Calculated properties

cubic VO2 (Fm-3m, no. 225)
functional: vdW-DF2
volume: 9.4 Å³/atom
measured: VO2 (P21/c): volume = 9.79 Å³/atom (diffraction)

4H-ZnS (P6_3mc, no. 186), uniaxially strained by -3% along [1-100]
functional: DFT (PBEsol)
volume: 18.9 Å³/atom
measured: unstrained ZnS (4-layer polytype, P63mc): volume = 19.81 Å³/atom (diffraction)

orthorhombic HgZn3Pt4Zr8 (Immm, no. 71)
functional: r2SCAN meta-GGA
volume: 18.7 Å³/atom

rhombohedral BiTiCa2O6 (R3, no. 146)
functional: DFT (PBEsol)
volume: 13.1 Å³/atom

cubic Zn7Ru (Fm-3m, no. 225), uniaxially strained by +1% along [001]
functional: r2SCAN meta-GGA
volume: 13.8 Å³/atom

trigonal B2NP (P3m1, no. 156)
functional: r2SCAN+rVV10
volume: 11.0 Å³/atom

rhombohedral ZnHgSSe (R3m, no. 160), -1.5% (0001) biaxial strain
functional: DFT-LDA
volume: 22.7 Å³/atom

tetragonal ZnCo2Sc3 (P4/mmm, no. 123), nonmagnetic calculation
functional: DFT (PBEsol)
volume: 15.7 Å³/atom

cubic Cu3Nb (Fm-3m, no. 225)
functional: MACE-MPA-0 (machine-learned potential)
volume: 13.6 Å³/atom

Al2B4As3PSb2 (Cm), -1.5% uniaxial strain along [010]
functional: PET-OMat-S (machine-learned potential)
volume: 18.1 Å³/atom

rhombohedral CrNa2O4 (R-3, no. 148), +0.5% (0001) biaxial strain
functional: DFT (PBEsol)
volume: 15.3 Å³/atom
measured: unstrained CrNa2O4 (Cmcm): volume = 13.84 Å³/atom (diffraction)

hexagonal GaCdGd (P6_3/mmc, no. 194)
functional: DFT (PBEsol)
volume: 22.0 Å³/atom

orthorhombic PbClI (Pnma, no. 62)
functional: optB88-vdW
volume: 30.4 Å³/atom

tetragonal Hf5N4 (I4/m, no. 87)
functional: CHGNet 0.3.0 (machine-learned potential)
volume: 12.9 Å³/atom

higher manganese silicide Mn4Si7, uniaxially strained by -1.6% along [001]
functional: r2SCAN meta-GGA
volume: 11.5 Å³/atom
measured: unstrained Mn4Si7 (P-4c2): volume = 12.12 Å³/atom (diffraction)

BaAs3 (C2/m), +1% uniaxial strain along [001]
functional: DFT (PBEsol)
volume: 26.8 Å³/atom